DFT results

PET-OMat-S (machine-learned potential) predicts that A15 V3Ge (uniaxial strain ε = -0.75% along [001]) has a V/N of 13.5 Å³ per atom. Experiment gives unstrained V3Ge (Pm-3n) a volume of 13.65 Å³/atom (diffraction).

optB88-vdW predicts that ordered CdSe0.5Te0.5 [R3m] has a V/N of 32.8 Å³ per atom.

LDA gives AlGaO3 [R32] a V/N of 9.1 Å³ per atom.

PET-OMat-S (machine-learned potential) predicts that Sc2InAlN4 [P2/m] has a V/N of 11.2 Å³ per atom.

PBE predicts that MgCdZn2O4 [P3m1] (P3m1 order with 20% unlike pairs) has a V/N of 13.4 Å³ per atom.

SevenNet-0 (machine-learned potential) predicts that Ba2BiIrO6 [Fm-3m] has a V/N of 15.9 Å³ per atom.

PBE predicts that β-zinc pyrovanadate [C2/m] (external pressure of 3 GPa) has a V/N of 12.3 Å³ per atom. As measured, Zn2V2O7 (C2/m) at ambient pressure has a volume of 12.71 Å³/atom (diffraction).

LDA predicts that orthorhombic potassium niobate (uniaxial strain ε = +2% along [100]) has a V/N of 12.6 Å³ per atom. Measurements on unstrained KNbO3 (Amm2) find a volume of 12.94 Å³/atom (diffraction).

MACE-MPA-0 (machine-learned potential) predicts that MnZn3 [Pm-3m] has a V/N of 14.1 Å³ per atom.

r2SCAN predicts that wurtzite cadmium sulphide [P63mc] has a V/N of 25.4 Å³ per atom. Experimentally, it has a volume of 25.12 Å³/atom (diffraction).

PBE gives ordered Hg0.2Zn0.8S [R3m] a V/N of 21.4 Å³ per atom.

MACE-MPA-0 (machine-learned potential) gives CuAu-ordered InGaSb2 [P-4m2] a V/N of 32.9 Å³ per atom.